When Ge substituting for Al in ScGa2AlN4 (P-42m) (1 in 4) is calculated with SevenNet-l3i5 (machine-learned potential), the ΔE_sub is 2.7 eV.
When monoclinic LaScTaNbO₈ (C2, monoclinic) is calculated with DFT (PBEsol) (remark: doubtful), the direction-averaged hole mass m_h (harmonic mean) is 2.032 m0.
When a two-dimensional (2D) nanosheet of InTe is calculated with hybrid DFT (HSE06), the E_vac − E_VBM is 5.5 eV.
We ran DFT (PBE) on the (010) orthorhombic RuTe₂ surface (film 9.6 angstroms in thickness) and found that its calculated band gap is 0.0 eV. Experiment gives bulk RuTe2 (Pa-3) a band gap of 0.39 eV (single crystal, optical absorption).
We ran HSE06+D3(BJ) on SnSSe (P3m1) and found that its calculated maximum gap around the Fermi energy is 1.207 eV and its calculated E_gap (HOMO-LUMO) is 1.207 eV. As measured, SnSSe (alloy, P-3m1) has a band gap of 1.59 eV (nanostructure, diffuse reflectance).
We ran PBE0@PBE on the (112̄0) hexagonal ordered CaCl₁.₅Br₀.₅ surface (P6̄m2, hexagonal) (film 9.4 angstroms in thickness) and found that its calculated band gap is 6.1 eV.
When gallium at the magnesium position (Ga(Mg)) in trigonal MgHg₂STe₂ (P3m1, trigonal) (substitution level 1/4) is calculated with DFT (r2SCAN), the ΔE_sub is 1.5 eV.
When the (100) ferroelectric orthorhombic ZrO₂ surface (film 10.5 angstroms in thickness) is calculated with DFT (PBE) (remark: doubtful: it includes the strain energy of another functional's geometry), the surface energy γ is 1.1 J/m². In experiments on ZrO2 (monoclinic, P21/c), the mean surface energy is 2.9 J/m² (surface enthalpy, hydrated surface, averaged over facets, calorimetry on nanoparticles).